When LiGaS2 (lithium gallium sulfide) in P-3m1, No. 164 is calculated with HSE06@PBE, the calculated E_gap is 2.31 eV. Experiment gives LiGaS2 (Pna21) a band gap of 4.15 eV.
We ran DFT (LDA) on Al at the B position (AlB) (next to 2 B, 2 Co, 3 Fe and 2 Ni) in Fe2CoNiB4 in Pm, No. 6 (x_Al = 12.5%) and found that its unit-cell parameter a is 3.995 Å, its lattice parameter b is 3.114 Å, its unit-cell parameter c is 5.141 Å, its average distance from the impurity site to the 9 nearest atoms is 2.212 Å and its change in average atomic volume is 6.900 %.
When the (001) AgTaS3 surface in Pnma, No. 62 (t_film = 12.3 Å) is calculated with HSE06@PBE, the calculated smallest direct gap is 1.425 eV.
We ran SevenNet-l3i5 (machine-learned potential) on NaTi2O4 in Fd-3m, No. 227 and found that its enthalpy of formation is -2.75 eV per atom.
When Bi at the Sb position (BiSb) in Li2AgSb in Cmcm, No. 63 (1 out of 8) is calculated with DFT (PBEsol) (remark: doubtful: it includes the strain energy of another functional's geometry), the energy of substitution is 0.32 eV.
When As substituting for Ge in GeSi4C in P3m1 (1 in 4) is calculated with PET-OMAD-S (machine-learned potential), the energy of substitution is 1.03 eV.
When MgZnO2 in P4/mmm is calculated with DFT (PBE), the ω_max(Γ) of the simulation cell is 480.8 1/cm and the alloy formation enthalpy from the Fm-3m parent compounds MgO and ZnO is -5.356 meV/atom.
When N substituting for O (next to 1 Cd, 3 Mg and 2 Zn) in Mg2CdZnO4 in C2/m (6.25% N) is calculated with DFT (PBEsol), the calculated energy gap between occupied and unoccupied states is 0.030 eV.
We ran hybrid DFT (HSE06) on an isolated sheet of Bi4SeTe5 in P2/m, No. 10 (layer number N = 1) and found that its calculated E_gap is 1.39 eV.
When the (100) orthorhombic nickel monosilicide surface in Pnma, No. 62 (t_film = 10.1 Å) is calculated with DFT (LDA), the calculated E_gap is 0.00 eV. As measured, bulk NiSi (Pnma) has a band gap of 0 eV (a metal, no gap).
We ran MACE-MPA-0 (machine-learned potential) on the (11-20) Al2AsBi surface in P3m1, No. 156 (t_film = 6.4 Å) and found that its surface energy σ is 0.26 J m⁻².
When the (010) Cd4SeTe3 surface in Cm, No. 8 (t_film = 11.5 Å) is calculated with DFT (PBE), the ionization energy is 5.42 eV.